Computed values

We ran DFT (LDA) on BaMnSb₂ (space group I4/mmm, no. 139) (+2% biaxial strain in the (001) plane) and found that its max. atomic spin moment m_s is 3.624 μ_B. Experiment gives BaMnSb2 (I4/mmm) an ordered moment of 3.95 μB (for Mn, at 4 K, by neutron diffraction, on a single crystal).

We ran DFT-PBE on Rb4Si2GeCS2 (space group Cm) and found that its cell volume per atom is 29 Å3/atom.

When SnSi3 (space group R3m) is calculated with DFT-PBEsol, the a is 4.034 Å, the lattice parameter c is 19.86 Å, the ρ_calc is 3.613 g/cc, the mean nearest-neighbour distance is 2.411 Å, the min. Si–1NN distance is 2.342 Å and the largest Si–ligand distance in the first coordination shell is 2.595 Å.

We ran PET-OMAD-S (machine-learned potential) on TiGeO4 (space group Cmmm) (+1% biaxial strain in the (010) plane) and found that its strain-induced change in total energy is 3.674 meV atom⁻¹ and its average in-plane stress (tensile positive) is 5.912 GPa.

When Hg₂SeTe (space group P4/mmm, no. 123) is calculated with DFT-PBEsol, the electronic DOS in a window of about ±0.2 eV centered on the Fermi energy is 0.531 states/eV per atom and the mean Fermi speed is 7.061 10⁵ m/s.

When AlAs₃Ga₃Sb (space group Cm, no. 8) (-1.6% uniaxial strain along [001]) is calculated with DFT-r2SCAN, the cell volume per atom is 24 Å3/atom.

When AlPO4 (space group I-4) (+2.4% uniaxial strain along [110], other dimensions held) is calculated with revPBE, the harmonic average of the effective mass of holes over crystal directions is 3.352 m0.

We ran rev-vdW-DF2 on TaReTe4 (space group P-6m2) and found that its cell volume per atom is 26 Å3/atom.

We ran DFT-PBE on Ba2TiTaO6 (space group P4/mmm) and found that its bulk modulus B_0 is 164 GPa.

When AuOSeV (space group Pmm2, no. 25) is calculated with DFT-PBEsol, the ρ_calc is 8.730 g/cc, the mean nearest-neighbour distance is 2.139 Å, the a is 3.232 Å, the cell parameter along the b axis is 3.648 Å, the lattice parameter c is 5.533 Å and the mean bond length between the Au site and its 4 nearest neighbours is 2.517 Å.

When AlAs₂Ga₂P (space group P3m1, no. 156) (-0.75% biaxial strain in the (11-20) plane) is calculated with SCAN, the harmonic average of the effective mass of holes over crystal directions is 0.175 m0, the strain-induced change in total energy is 0.592 meV atom⁻¹ and the average in-plane stress (tensile positive) is -1.371 GPa.

When GaInP₂ (space group P3m1, no. 156) (+4.5% biaxial strain in the (0001) plane, other dimensions held) is calculated with HSE06@PBE, the calculated lowest direct band-gap energy E_dir is 0.877 eV. When unstrained GaInP2 (alloy, F-43m) is measured, the band gap is 1.9 eV (295 K).

We ran DFT-r2SCAN on SiSn (space group P3m1) and found that its cell volume per atom is 27 Å3/atom.

We ran DFT-r2SCAN on A15 HgTi₃ (space group Pm3̄n, no. 223) and found that its ρ_calc is 8.240 g/cc, its mean nearest-neighbour distance is 2.665 Å, its a is 5.177 Å and its mean bond length between the Hg site and its 12 nearest neighbours is 2.894 Å. When it is measured, a = 5.188 Å (Cr3Si type).

We ran SCAN on MoVSe4 (space group Pc) (on the lattice of ZrVSe4) and found that its calculated energy band gap is 0.0 eV.

When HfNbO₄ (space group R3̄m, no. 166) is calculated with DFT-PBE, the frequency of the lowest Γ-point optical mode (negative values denote imaginary frequencies) is 93.56 cm-1.

We ran DFT (LDA) on Cl₆TeTl₂ (space group Fm3̄m, no. 225) (+1% uniaxial strain along [001]) and found that its ρ_calc is 5.361 g/cc, its mean nearest-neighbour distance is 2.721 Å, its min. Te–1NN distance is 2.515 Å, its largest Te–ligand distance in the first coordination shell is 2.521 Å and its average lateral strain is -0.342 %.

We ran DFT-HSE06 on HNaS (space group P2₁/m, no. 11) and found that its calculated energy band gap is 4.5 eV.

We ran DFT-r2SCAN on AgNbO₃ (space group Pm3̄m, no. 221) and found that its calculated lowest direct band-gap energy E_dir is 1.941 eV. In the lab, AgNbO3 (Pbcm) shows a band gap of 2.8 eV (polycrystal, UV-vis absorption).

When CdHgSTe (space group P3m1, no. 156) is calculated with DFT-PBE, the enthalpy of formation is -0.3 eV per atom.

When Pb2RuNbO6 (space group P4/mmm) is calculated with DFT-r2SCAN, the calculated energy band gap is 0.0 eV.

We ran DFT-PBE on As (space group Pm-3m) and found that its electronic DOS in a window of about ±0.2 eV centered on the Fermi energy is 0.440 states/eV per atom, its mean Fermi speed is 15.76 10⁵ m/s, its isotropic shear modulus μ (Hill approximation) is 39.42 GPa, its isotropic Young's modulus in the Voigt–Reuss–Hill (VRH) scheme is 101.6 GPa, its elastic stiffness constant C11 is 183.1 GPa and its elastic stiffness constant C12 is 28.54 GPa. Measurements on As (R-3m) find a Young's modulus of 75.8 GPa.

We ran DFT-PBEsol on AlGa₂N₃ (space group Imm2, no. 44) and found that its harmonic average of the effective mass of holes over crystal directions is 0.470 m0.

When Ge₇Si (space group Cmm2, no. 35) (+2% biaxial strain in the (001) plane) is calculated with DFT-r2SCAN, the a is 8.101 Å, the cell parameter along the b axis is 13.39 Å, the lattice parameter c is 6.827 Å, the ρ_calc is 4.812 g/cc, the mean nearest-neighbour distance is 2.438 Å and the min. Ge–1NN distance is 2.404 Å.